{"compound": "Pb₅SSe₃Te", "space_group": "Cm", "method": "DFT (PBEsol)", "calculated bandgap energy [eV]": 0.3}
{"compound": "Gd2Au2Sn", "space_group": "P4/mbm", "system": "(100) surface, 3.9 Å film", "method": "hybrid DFT (HSE06)", "calculated bandgap energy [eV]": 0.0}
{"compound": "vanadium cobalt silicide VCoSi", "space_group": "P6₃mc", "system": "(112̄0) surface, film thickness 7.7 Å", "method": "DFT (PBEsol)", "calculated bandgap energy [eV]": 0.0}
{"compound": "In4Al3GaN2As6", "space_group": "Cm", "method": "DFT (r2SCAN)", "calculated bandgap energy [eV]": 0.0}
{"compound": "KAuCdS2", "space_group": "P2/c", "system": "(010) surface, 16.0 Å film", "method": "DFT (PBEsol)", "calculated bandgap energy [eV]": 2.0}
{"compound": "MnAuAg intermetallic", "space_group": "I4mm", "method": "hybrid DFT (HSE06)", "calculated bandgap energy [eV]": 0.0}
{"compound": "Co4ZnGa3", "space_group": "P4/mmm", "system": "(110) surface, 4.0 Å film", "method": "HISS", "calculated bandgap energy [eV]": 0.0}
{"compound": "strontium tungsten oxide SrWO₄", "space_group": "Cmc2₁", "system": "(010) surface, film thickness 14.5 Å", "method": "hybrid DFT (HSE06)", "calculated bandgap energy [eV]": 3.8}
{"compound": "ZnV2O6", "space_group": "Amm2", "system": "(110) surface, 3.7 Å film", "method": "OFR2", "calculated bandgap energy [eV]": 2.6, "expt.": "bulk ZnV2O6 (C2/m): band gap = 2.09 eV (powder, diffuse reflectance)"}
{"compound": "zirconium zinc silicide Zr₂ZnSi", "space_group": "Amm2", "system": "(010) surface, film thickness 9.5 Å", "method": "DFT (LDA)", "calculated bandgap energy [eV]": 0.0}
{"compound": "BaRhTeO6", "system": "(11-20) film, about 8 Å thick (on the ordered crystal's own axes), with Se for the outermost O", "method": "hybrid DFT (HSE06)", "calculated bandgap energy [eV]": 0.0}
{"compound": "tantalum iridium germanide TaIrGe", "space_group": "F4̄3m", "system": "(110) surface, film thickness 6.3 Å", "method": "HSE12s", "calculated bandgap energy [eV]": 0.0, "expt.": "bulk TaIrGe (cubic half-Heusler (LiAlSi-type), F-43m): band gap = 1.64 eV (ceramic, 300 K, UV-vis diffuse reflectance)"}
{"compound": "Zn₂NI", "space_group": "Pnma", "system": "(001) surface, film thickness 11.8 Å", "method": "DFT (r2SCAN)", "calculated bandgap energy [eV]": 2.3}
{"compound": "Sc₄SbTe₂S₂", "space_group": "C2/m", "method": "DFT (PBEsol)", "calculated bandgap energy [eV]": 0.0}
{"compound": "Co4PtAl5", "space_group": "P4/mmm", "method": "PBEsol+DMFT", "calculated bandgap energy [eV]": 0.0}
{"compound": "Pd2B", "space_group": "Pnnm", "system": "(010) surface, 10.2 Å film", "method": "DFT (r2SCAN)", "calculated bandgap energy [eV]": 0.0}
{"compound": "ordered GaSe₀.₅S₀.₅", "space_group": "Pm", "system": "freestanding sheet, thickness 1 layer", "method": "DFT (LDA)", "calculated bandgap energy [eV]": 2.0}
{"compound": "TaIr₂ intermetallic", "system": "slab model of the (010) surface, ~12 Å thick", "method": "hybrid DFT (HSE06)", "calculated bandgap energy [eV]": 0.0}
{"compound": "Ba₄Sr₃Ca₂ intermetallic", "space_group": "C2/m", "system": "(010) surface, film thickness 10.0 Å", "method": "DFT (PBEsol)", "calculated bandgap energy [eV]": 0.0}
{"compound": "CaV₂Ga₄ intermetallic", "space_group": "I4/mmm", "system": "(101) surface, film thickness 8.1 Å", "method": "HISS", "calculated bandgap energy [eV]": 0.0}
{"compound": "TiGeO₄", "system": "slab model of the (100) surface, around 9 Å in thickness, indices relative to the ordered structure's axes", "method": "DFT (PBEsol)", "calculated bandgap energy [eV]": 2.5}
{"compound": "SnGeS₃", "space_group": "P2₁/c", "method": "HSE12s", "calculated bandgap energy [eV]": 2.2, "expt.": "band gap = 2.23 eV"}
{"compound": "TiVMoCo intermetallic", "space_group": "F4̄3m", "method": "HISS", "calculated bandgap energy [eV]": 0.0}
{"compound": "copper chromium sulfide Cu₂CrS₄", "space_group": "I4̄2m", "system": "freestanding sheet, 2 layers thick", "method": "hybrid DFT (HSE06)", "calculated bandgap energy [eV]": 1.2}
{"compound": "calcium tin selenide CaSn₂Se₃", "space_group": "C2/m", "system": "(010) surface, film thickness 6.3 Å", "method": "hybrid DFT (HSE06)", "calculated bandgap energy [eV]": 0.0}
{"compound": "CrAl₃ intermetallic", "space_group": "P6₃/mmc", "system": "(0001) surface, film thickness 4.5 Å", "method": "hybrid DFT (HSE06)", "calculated bandgap energy [eV]": 0.0}
{"compound": "RhGa4", "space_group": "P-421c", "system": "(001) surface, 9.7 Å film", "method": "DFT (r2SCAN)", "calculated bandgap energy [eV]": 0.0}
{"compound": "calcium bismuth oxide CaBi₂O₄", "space_group": "C2/m", "method": "hybrid DFT (HSE06)", "calculated bandgap energy [eV]": 3.0}
{"compound": "scandium palladium silicide ScPdSi", "space_group": "P6̄m2", "system": "(112̄0) surface, film thickness 4.2 Å", "method": "hybrid DFT (HSE06)", "calculated bandgap energy [eV]": 0.0, "expt.": "bulk ScPdSi (Pnma): band gap = 0 eV (a metal, no gap)"}
{"compound": "Be₂Zn₃SSe₄", "space_group": "Cm", "system": "(010) surface, film thickness 7.6 Å", "method": "hybrid DFT (HSE06)", "calculated bandgap energy [eV]": 3.6}
{"compound": "Y₄CuIn intermetallic", "space_group": "P2₁/m", "system": "(010) surface, film thickness 10.4 Å", "method": "hybrid DFT (HSE06)", "calculated bandgap energy [eV]": 0.0}
{"compound": "cesium gold bromide Cs₃Au₂Br", "space_group": "P4/mmm", "system": "(101) surface, film thickness 8.0 Å", "method": "WC", "calculated bandgap energy [eV]": 1.4}